Formula; Space group; Case; Theory; Result; expt.
cubic rhenium trioxide; #221; -; PBEsol, harmonic; "lowest zone-centre optic phonon wavenumber calculated with PBEsol (negative when imaginary) 367 1/cm; ω_max(Γ) (PBEsol, no NAC) 716 1/cm; minimum phonon wavenumber over wave vectors that double the unit cell (DFT-PBEsol, negative when imaginary) 63 1/cm; PBEsol minimum phonon frequency ω_min (negative if imaginary, otherwise set to 0) 0 1/cm; PBEsol highest phonon frequency ω_max 1002 1/cm; mean vibrational frequency calculated with the PBEsol functional 419 1/cm"; -
PaN; Fm-3m; -; PBEsol, harmonic; "lowest zone-centre optic phonon wavenumber calculated with PBEsol (negative when imaginary) 417 1/cm; ω_max(Γ) (PBEsol, no NAC) 417 1/cm; minimum phonon wavenumber over wave vectors that double the unit cell (DFT-PBEsol, negative when imaginary) 117 1/cm; PBEsol minimum phonon frequency ω_min (negative if imaginary, otherwise set to 0) 0 1/cm; PBEsol highest phonon frequency ω_max 470 1/cm; mean vibrational frequency calculated with the PBEsol functional 271 1/cm"; -
orthorhombic TaNbSn; #63; element: Sn; PBEsol, harmonic; "lowest zone-centre optic phonon wavenumber calculated with PBEsol (negative when imaginary) 88 1/cm; ω_max(Γ) (PBEsol, no NAC) 216 1/cm; minimum phonon wavenumber over wave vectors that double the unit cell (DFT-PBEsol, negative when imaginary) 63 1/cm; PBEsol minimum phonon frequency ω_min (negative if imaginary, otherwise set to 0) 0 1/cm; PBEsol highest phonon frequency ω_max 222 1/cm; mean vibrational frequency calculated with the PBEsol functional 150 1/cm"; -
cubic K2NaFeF6; #225; -; PBEsol, harmonic; "lowest zone-centre optic phonon wavenumber calculated with PBEsol (negative when imaginary) -54 1/cm; ω_max(Γ) (PBEsol, no NAC) 528 1/cm; minimum phonon wavenumber over wave vectors that double the unit cell (DFT-PBEsol, negative when imaginary) -51 1/cm; PBEsol minimum phonon frequency ω_min (negative if imaginary, otherwise set to 0) -54 1/cm; PBEsol highest phonon frequency ω_max 540 1/cm"; -
rhombohedral La2Rh3Zn; #166; -; PBEsol, harmonic; "lowest zone-centre optic phonon wavenumber calculated with PBEsol (negative when imaginary) 77 1/cm; ω_max(Γ) (PBEsol, no NAC) 269 1/cm; minimum phonon wavenumber over wave vectors that double the unit cell (DFT-PBEsol, negative when imaginary) 43 1/cm; PBEsol minimum phonon frequency ω_min (negative if imaginary, otherwise set to 0) 0 1/cm; PBEsol highest phonon frequency ω_max 269 1/cm; mean vibrational frequency calculated with the PBEsol functional 123 1/cm"; -
rhombohedral TlPaO4; #166; -; PBEsol, harmonic; "lowest zone-centre optic phonon wavenumber calculated with PBEsol (negative when imaginary) 75 1/cm; ω_max(Γ) (PBEsol, no NAC) 523 1/cm; minimum phonon wavenumber over wave vectors that double the unit cell (DFT-PBEsol, negative when imaginary) 51 1/cm; PBEsol minimum phonon frequency ω_min (negative if imaginary, otherwise set to 0) 0 1/cm; PBEsol highest phonon frequency ω_max 671 1/cm; mean vibrational frequency calculated with the PBEsol functional 281 1/cm"; -
hexagonal NaZnP; #187; element: Na; PBEsol, harmonic; "lowest zone-centre optic phonon wavenumber calculated with PBEsol (negative when imaginary) 114 1/cm; ω_max(Γ) (PBEsol, no NAC) 350 1/cm; minimum phonon wavenumber over wave vectors that double the unit cell (DFT-PBEsol, negative when imaginary) 31 1/cm; PBEsol minimum phonon frequency ω_min (negative if imaginary, otherwise set to 0) -16 1/cm; PBEsol highest phonon frequency ω_max 387 1/cm"; -
tetragonal LuPd2Ge2; #139; element: Ge; PBEsol, harmonic; "lowest zone-centre optic phonon wavenumber calculated with PBEsol (negative when imaginary) 85 1/cm; ω_max(Γ) (PBEsol, no NAC) 290 1/cm; minimum phonon wavenumber over wave vectors that double the unit cell (DFT-PBEsol, negative when imaginary) 41 1/cm; PBEsol minimum phonon frequency ω_min (negative if imaginary, otherwise set to 0) 0 1/cm; PBEsol highest phonon frequency ω_max 298 1/cm; mean vibrational frequency calculated with the PBEsol functional 137 1/cm"; -
monoclinic RuRhSb2; #11; element: Sb; PBEsol, harmonic; "lowest zone-centre optic phonon wavenumber calculated with PBEsol (negative when imaginary) 83 1/cm; ω_max(Γ) (PBEsol, no NAC) 245 1/cm; minimum phonon wavenumber over wave vectors that double the unit cell (DFT-PBEsol, negative when imaginary) 60 1/cm; PBEsol minimum phonon frequency ω_min (negative if imaginary, otherwise set to 0) 0 1/cm; PBEsol highest phonon frequency ω_max 254 1/cm; mean vibrational frequency calculated with the PBEsol functional 159 1/cm"; -
rhombohedral KSm(CO3)2; #148; -; PBEsol, harmonic; "lowest zone-centre optic phonon wavenumber calculated with PBEsol (negative when imaginary) 65 1/cm; ω_max(Γ) (PBEsol, no NAC) 1420 1/cm; minimum phonon wavenumber over wave vectors that double the unit cell (DFT-PBEsol, negative when imaginary) -12 1/cm; PBEsol highest phonon frequency ω_max 1544 1/cm"; -
fluorite-type scandium dihydride; -; element: H; PBEsol, harmonic; "lowest zone-centre optic phonon wavenumber calculated with PBEsol (negative when imaginary) 1022 1/cm; ω_max(Γ) (PBEsol, no NAC) 1208 1/cm; minimum phonon wavenumber over wave vectors that double the unit cell (DFT-PBEsol, negative when imaginary) 173 1/cm; PBEsol minimum phonon frequency ω_min (negative if imaginary, otherwise set to 0) 0 1/cm; PBEsol highest phonon frequency ω_max 1240 1/cm; mean vibrational frequency calculated with the PBEsol functional 813 1/cm"; -
cubic Li2CuSb; #216; element: Sb; PBEsol, harmonic; "lowest zone-centre optic phonon wavenumber calculated with PBEsol (negative when imaginary) 132 1/cm; ω_max(Γ) (PBEsol, no NAC) 366 1/cm; minimum phonon wavenumber over wave vectors that double the unit cell (DFT-PBEsol, negative when imaginary) 50 1/cm; PBEsol minimum phonon frequency ω_min (negative if imaginary, otherwise set to 0) 0 1/cm; PBEsol highest phonon frequency ω_max 414 1/cm; mean vibrational frequency calculated with the PBEsol functional 211 1/cm"; -
LaC6; P63/mmc; -; PBEsol, harmonic; "lowest zone-centre optic phonon wavenumber calculated with PBEsol (negative when imaginary) 72 1/cm; ω_max(Γ) (PBEsol, no NAC) 1536 1/cm; minimum phonon wavenumber over wave vectors that double the unit cell (DFT-PBEsol, negative when imaginary) 44 1/cm; PBEsol minimum phonon frequency ω_min (negative if imaginary, otherwise set to 0) 0 1/cm; PBEsol highest phonon frequency ω_max 1536 1/cm; mean vibrational frequency calculated with the PBEsol functional 753 1/cm"; -
half-Heusler ZrIrSb; -; element: Sb; PBEsol, harmonic; "lowest zone-centre optic phonon wavenumber calculated with PBEsol (negative when imaginary) 173 1/cm; ω_max(Γ) (PBEsol, no NAC) 203 1/cm; minimum phonon wavenumber over wave vectors that double the unit cell (DFT-PBEsol, negative when imaginary) 90 1/cm; PBEsol minimum phonon frequency ω_min (negative if imaginary, otherwise set to 0) 0 1/cm; PBEsol highest phonon frequency ω_max 241 1/cm; mean vibrational frequency calculated with the PBEsol functional 160 1/cm"; -
Cs2AgInCl6 double perovskite; Fm-3m; -; PBEsol, harmonic; "lowest zone-centre optic phonon wavenumber calculated with PBEsol (negative when imaginary) 36 1/cm; ω_max(Γ) (PBEsol, no NAC) 275 1/cm; minimum phonon wavenumber over wave vectors that double the unit cell (DFT-PBEsol, negative when imaginary) 34 1/cm; PBEsol minimum phonon frequency ω_min (negative if imaginary, otherwise set to 0) 0 1/cm; PBEsol highest phonon frequency ω_max 286 1/cm; mean vibrational frequency calculated with the PBEsol functional 108 1/cm"; highest zone-centre phonon = 298 cm⁻¹ (powder, Raman spectroscopy)
double perovskite Ba2DyTaO6; #87; -; PBEsol, harmonic; "lowest zone-centre optic phonon wavenumber calculated with PBEsol (negative when imaginary) 23 1/cm; ω_max(Γ) (PBEsol, no NAC) 805 1/cm; minimum phonon wavenumber over wave vectors that double the unit cell (DFT-PBEsol, negative when imaginary) 55 1/cm; PBEsol minimum phonon frequency ω_min (negative if imaginary, otherwise set to 0) 0 1/cm; PBEsol highest phonon frequency ω_max 805 1/cm; mean vibrational frequency calculated with the PBEsol functional 271 1/cm"; -
trigonal K2Si4O9 (potassium tetrasilicate); #147; -; PBEsol, harmonic; "lowest zone-centre optic phonon wavenumber calculated with PBEsol (negative when imaginary) -16 1/cm; ω_max(Γ) (PBEsol, no NAC) 1212 1/cm; minimum phonon wavenumber over wave vectors that double the unit cell (DFT-PBEsol, negative when imaginary) -14 1/cm; PBEsol highest phonon frequency ω_max 1257 1/cm"; K2Si4O9 (P-1): highest zone-centre phonon = 1154 cm⁻¹ (powder, micro-Raman)
trigonal NaCaScF6; #143; -; PBEsol, harmonic; "lowest zone-centre optic phonon wavenumber calculated with PBEsol (negative when imaginary) 61 1/cm; ω_max(Γ) (PBEsol, no NAC) 443 1/cm; minimum phonon wavenumber over wave vectors that double the unit cell (DFT-PBEsol, negative when imaginary) 68 1/cm; PBEsol minimum phonon frequency ω_min (negative if imaginary, otherwise set to 0) 0 1/cm; PBEsol highest phonon frequency ω_max 505 1/cm; mean vibrational frequency calculated with the PBEsol functional 269 1/cm"; -
cubic TiH (titanium monohydride); #225; element: H; PBEsol, harmonic; "lowest zone-centre optic phonon wavenumber calculated with PBEsol (negative when imaginary) 932 1/cm; ω_max(Γ) (PBEsol, no NAC) 932 1/cm; minimum phonon wavenumber over wave vectors that double the unit cell (DFT-PBEsol, negative when imaginary) 158 1/cm; PBEsol highest phonon frequency ω_max 962 1/cm"; -
tetragonal Y2S; #129; -; PBEsol, harmonic; "lowest zone-centre optic phonon wavenumber calculated with PBEsol (negative when imaginary) 75 1/cm; ω_max(Γ) (PBEsol, no NAC) 314 1/cm; minimum phonon wavenumber over wave vectors that double the unit cell (DFT-PBEsol, negative when imaginary) 44 1/cm; PBEsol minimum phonon frequency ω_min (negative if imaginary, otherwise set to 0) 0 1/cm; PBEsol highest phonon frequency ω_max 317 1/cm; mean vibrational frequency calculated with the PBEsol functional 174 1/cm"; -
ScAuBe; P-62m; element: Au; PBEsol, harmonic; "lowest zone-centre optic phonon wavenumber calculated with PBEsol (negative when imaginary) 75 1/cm; ω_max(Γ) (PBEsol, no NAC) 418 1/cm; minimum phonon wavenumber over wave vectors that double the unit cell (DFT-PBEsol, negative when imaginary) -23 1/cm; PBEsol minimum phonon frequency ω_min (negative if imaginary, otherwise set to 0) -23 1/cm; PBEsol highest phonon frequency ω_max 433 1/cm"; -
rhombohedral CaSmCuCoO6; #146; -; PBEsol, harmonic; "lowest zone-centre optic phonon wavenumber calculated with PBEsol (negative when imaginary) 59 1/cm; ω_max(Γ) (PBEsol, no NAC) 621 1/cm; minimum phonon wavenumber over wave vectors that double the unit cell (DFT-PBEsol, negative when imaginary) 56 1/cm; PBEsol minimum phonon frequency ω_min (negative if imaginary, otherwise set to 0) 0 1/cm; PBEsol highest phonon frequency ω_max 636 1/cm; mean vibrational frequency calculated with the PBEsol functional 301 1/cm"; -
AcAu2Si2; I4/mmm; element: Au; PBEsol, harmonic; "lowest zone-centre optic phonon wavenumber calculated with PBEsol (negative when imaginary) 54 1/cm; ω_max(Γ) (PBEsol, no NAC) 285 1/cm; minimum phonon wavenumber over wave vectors that double the unit cell (DFT-PBEsol, negative when imaginary) 40 1/cm; PBEsol minimum phonon frequency ω_min (negative if imaginary, otherwise set to 0) 0 1/cm; PBEsol highest phonon frequency ω_max 299 1/cm; mean vibrational frequency calculated with the PBEsol functional 152 1/cm"; -
HfZr; P-6m2; -; PBEsol, harmonic; "lowest zone-centre optic phonon wavenumber calculated with PBEsol (negative when imaginary) 69 1/cm; ω_max(Γ) (PBEsol, no NAC) 199 1/cm; minimum phonon wavenumber over wave vectors that double the unit cell (DFT-PBEsol, negative when imaginary) 47 1/cm; PBEsol minimum phonon frequency ω_min (negative if imaginary, otherwise set to 0) 0 1/cm; PBEsol highest phonon frequency ω_max 207 1/cm; mean vibrational frequency calculated with the PBEsol functional 121 1/cm"; -